First-principles data

Task: estimate the PBEsol result for PtMn (space group P4/mmm) (-0.8% uniaxial strain along [001]).
Answer: volume 13.9 Å3/atom
Experimentally, unstrained PtMn (P4/mmm) has a volume of 14.66 Å³/atom (diffraction).

Q: What does r2SCAN give for Pt2CuAl (space group P4/mmm, #123)?
A: The volume is 13.8 Å3/atom.

Task: estimate the r2SCAN result for BeSnP2 (space group I-42d).
Answer: volume 19.9 Å3/atom

Task: estimate the HSE06 result for YMoGe (space group P4/nmm, #129) (remark: doubtful).
Answer: volume 19.7 Å3/atom

Q: What does MACE-MPA-0 (machine-learned potential) give for low cristobalite (silicon(IV) oxide) (biaxially strained by +0.5% in the (001) plane)?
A: The volume is 15.7 Å3/atom.
In the lab, unstrained SiO2 (P41212) shows a volume of 14.35 Å³/atom (diffraction).

Q: What does r2SCAN give for CsK2AsO4 (space group I-42m, #121) (at 2.5 GPa)?
A: The volume is 18.9 Å3/atom.

Task: estimate the r2SCAN result for TaNO (space group C2/m, #12) (biaxially strained by -2.4% in the (100) plane).
Answer: volume 13.1 Å3/atom
As measured, unstrained TaNO (C2/m) has a volume of 13.51 Å³/atom (diffraction).

Q: What does N12 give for MoPt (space group Pmma, #51)?
A: The volume is 15.0 Å3/atom.